Calculated properties

Task: estimate the HSE06+D3(BJ) result for triclinic C9H8INO2S (P-1, No. 2).
Answer: theoretical bandgap energy 3.7 eV

Task: estimate the ωB97X result for orthorhombic AgCu3Te4Ti (I222, No. 23) ((001) biaxial strain, ε∥ = -2.4%, ε⊥ = 0).
Answer: theoretical bandgap energy 5.4 eV

Q: What does PBEsol+DMFT give for Rh2O3(II)-type Fe2O3 (Pbcn, No. 60) (ε = +1% along [100], all other strain components zero)?
A: The theoretical bandgap energy is 4.1 eV.
In experiments on unstrained Fe2O3 (α, corundum type, R-3c), the band gap is 2.1 eV.

Q: What does HSE06 give for orthorhombic CMo2 ((100) biaxial strain, ε = +1%)?
A: The theoretical bandgap energy is 0.0 eV.
In the lab, unstrained CMo2 (Pbcn) shows a band gap of 0 eV (a metal, no gap).

Task: estimate the PBEsol+DMFT result for tetragonal AlF2MoO (P4/mmm, No. 123) (constrained to the MoInOF2 lattice).
Answer: theoretical bandgap energy 0.0 eV

Task: estimate the DD-r²SCANH result for rhombohedral HfO6PbZn2 (R3, No. 146).
Answer: theoretical bandgap energy 2.9 eV

Q: What does AM05 give for FeAg3F7 (Cmmm) (+3.6% shear strain between [100] and [001])?
A: The theoretical bandgap energy is 0.0 eV.

Q: What does r²SCAN give for orthorhombic CLiN (Pnma, No. 62) (shear strain of +1.2% between the [001] and [010] directions)?
A: The theoretical bandgap energy is 5.9 eV.